First-principles data

## CrNbC2 (P-6m2)
DFT (PBE) results
unit-cell parameter a: 2.903 Å
cell parameter along the c axis: 5.476 Å
density ρ: 7.021 g/cm³
average nearest-neighbor distance: 2.119 Å
minimum interatomic distance: 2.072 Å

## ScMnNi2P2 (Pmc21)
PET-OMat-S (machine-learned potential) results
K_0: 124 GPa

## TiSiC2 (P63mc)
DFT (PBEsol) results
unit-cell parameter a: 3.221 Å
cell parameter along the c axis: 10.27 Å
density ρ: 3.599 g/cm³
average nearest-neighbor distance: 1.912 Å
minimum interatomic distance: 1.876 Å

## Rb2O6IBr (R3m), N substituting for O (next to 1 I), 4.17% N
r2SCAN+D3(BJ) results
total magnetization of the cell: 1 μ_B
largest single-site spin moment (m_max): 0.629 μ_B

## CdZrN2 (R-3m), neutral Cd vacancy defect, 28-atom supercell, referenced to the pure elements
DFT (PBEsol) results
E_f: 2.27 eV

## FeCoSi4 (R-3m), neutral Co vacancy defect, 24-atom supercell, referenced to the pure elements
r2SCAN meta-GGA results
remark: doubtful: it includes the strain energy of another functional's geometry
E_f: 2.00 eV

## Li4NCl (R-3m)
HSE06@PBE results
computed bandgap: 2.88 eV

## ordered Hg0.4Zn0.6Se0.2Te0.8 (Imm2)
SevenNet-0 (machine-learned potential) results
K_0: 40 GPa

## Fe2Co3(001) slab (I4/mmm), 21.3 Å slab
PW91 results
remark: doubtful: it includes the strain energy of another functional's geometry
E_surf: 2.63 J/m^2

## cerussite (PbCO3) (Pnma), (010) surface, 10.5 Å film
DFT (PBE) results
E_surf: 0.31 J/m^2

## ordered In0.5Ga0.25Al0.25N (I-4), Hg incorporated on the Ga sublattice, 1 of 4 replaced
r2SCAN meta-GGA results
remark: doubtful
total magnetization of the cell: 0.333 μ_B
largest single-site spin moment (m_max): 0.063 μ_B

## Cs2TeI6(111) slab (Fm-3m), 13.4 Å slab
DFT (PBEsol) results
conduction band minimum below the vacuum level: 4.32 eV

## Hf3TiCN3(110) slab (P4mm), 11.3 Å slab
DFT (PBE) results
electron work function: 2.56 eV

## ordered ThSi0.5Ge0.5O4 (I-4m2)
r2SCAN meta-GGA results
heat of formation: -3.32 eV atom⁻¹

## TiVGe2Si2(100) slab (C2), 8.3 Å slab
DFT-LDA results
remark: doubtful: it includes the strain energy of another functional's geometry
E_surf: 1.91 J/m^2

## Nb2WMo2 (I4/mmm)
MACE-MPA-0 (machine-learned potential) results
G_Hill: 86.19 GPa
VRH-averaged elastic modulus E: 233.9 GPa
C11: 490.4 GPa
C12: 170.4 GPa
C13: 161.3 GPa
C33: 487.1 GPa

## ordered Zr0.5Ti0.5O2 (Pnc2)
DFT (PBE) results
unit-cell parameter a: 5.071 Å
b-axis lattice constant: 4.826 Å
cell parameter along the c axis: 5.717 Å
density ρ: 4.820 g/cm³
average nearest-neighbor distance: 1.923 Å
mean separation ⟨d⟩ between zirconium and its 6 closest neighbors: 2.113 Å
measured: Zr0.5Ti0.5O2 (orthorhombic, Pbcn): density 5.15 g/cm³ (theoretical density from unit cell)

## ordered Sc0.5Al0.5N (R-3m), Si incorporated on the Al sublattice, 1 of 7 replaced
DFT (PBE) results
unit-cell parameter a: 3.035 Å
cell parameter along the c axis: 14.85 Å
average bond length at the dopant site (6 nearest neighbors): 2.003 Å
volume change per atom: -1.267 %

## ordered ScNbAl1.5Ga0.5Sb2 (Cm)
DFT (PBEsol) results
heat of formation: -0.32 eV atom⁻¹

## hexagonal diamond Si (P63/mmc), (10-10) surface, 13.3 Å film, hydrogen-capped
DFT (PBE) results
surface energy γ relative to the bulk crystal and gas-phase H2: 0.144 J/m^2

## SnO2, freestanding sheet
r2SCAN meta-GGA results
conduction band minimum below the vacuum level: 5.35 eV

## CrN (P-6m2), (11-20) surface, 6.7 Å film
DFT (PBE) results
average nearest-neighbor distance: 1.954 Å
z_max − z_min of the slab's atomic positions: 5.293 Å
minimum interatomic distance: 1.886 Å

## VMoW2O10 (Cm)
DFT (PBEsol) results
heat of formation: -2.15 eV atom⁻¹

## ZnSiN2 (R3m)
HSE06@PBE results
computed smallest valence-to-conduction band gap at the same k-point: 2.204 eV

## Ti4CN3(110) slab (P4/mmm), 4.2 Å slab
PET-OMat-S (machine-learned potential) results
E_surf: 1.35 J/m^2

## NaGaSe2 (I4/mcm), (101) surface, 7.4 Å film
DFT (PBE) results
ionization energy: 5.43 eV

## α-Hf
DFT (PBE) results
mean atomic volume: 22.4 Å³ per atom
measured: volume 22.38 Å³/atom (diffraction)

## Mg7V (Fm-3m)
DFT (PBE) results
remark: not the ground state
unit-cell parameter a: 8.837 Å

## ordered Hf0.25Ti0.75O2 (Cmmm), neutral Ti vacancy defect (site 1 of 2), 24-atom host supercell
WC results
total magnetization of the cell: 3.972 μ_B
largest single-site spin moment (m_max): 0.526 μ_B

## NiAgAl2(11-20) slab (R-3m), 8.4 Å slab
r2SCAN+rVV10 results
electron work function: 4.39 eV

## PbSiC2(11-20) slab (R3m), 6.8 Å slab
DFT (PBE) results
ionization energy: 3.81 eV

## InGa2P3 (I-4m2)
DFT (PBEsol) results
unit-cell parameter a: 3.937 Å
cell parameter along the c axis: 16.85 Å